crystal & space group & case & method & remark & theoretical band gap [eV] & expt. \\
\hline
CsMgBi & P63/mmc & - & HSE06 & - & 0.7 & - \\
Hf2 N9 Na1 Sc6 & P$\bar{6}$m2, hexagonal & spin-unpolarized & r2SCAN & - & 0.7 & - \\
ordered Hg$_{0.5}$Cd$_{0.5}$P$_2$ & #7 & - & r²SCAN+rVV10 & - & 1.6 & - \\
CdZn$_2$S$_3$ & #9 & - & HSE06 & - & 2.9 & - \\
Pr$_3$SbSe$_3$ & #214 & - & HSE06 & 4f levels left out & 0.8 & - \\
Cr$_{19}$O$_{48}$ & #2 & - & r²SCAN+U & - & 0.6 & - \\
La8Bi7IO32 & P1 & - & HSE06 & - & 1.2 & - \\
MgBe$_{12}$C$_5$N$_2$ & #166 & - & an optimally tuned hybrid & - & 2.7 & - \\
strontium peroxide (SrO$_2$) & #152 & - & HSE06 & - & 5.4 & - \\
MgB2C2 & Pmc21 & - & r2SCAN & - & 0.0 & - \\
silicon triboride (SiB$_3$) & #74 & - & HSE06 & - & 2.1 & band gap 2.0 eV (diffuse reflectance) \\
LiZn$_3$InS$_5$ & #5 & - & HSE06 & - & 2.9 & - \\
MnZn$_{15}$Ge$_{16}$As$_{24}$P$_8$ & #1 & - & HSEsol & - & 1.3 & - \\
Mg$_{12}$Zn$_3$GeSe$_{16}$ & #217 & start: r²SCAN & GW (G0W0@r²SCAN) & - & 2.9 & - \\
SrB$_2$C$_2$ & #140 & - & HSE06 & - & 0.9 & - \\
delafossite CuRhO2 & R-3m & - & DD-r²SCANH with spin-orbit coupling & - & 1.9 & band gap 1.9 eV (3-layer polytype, powder, absorption edge in diffuse reflectance) \\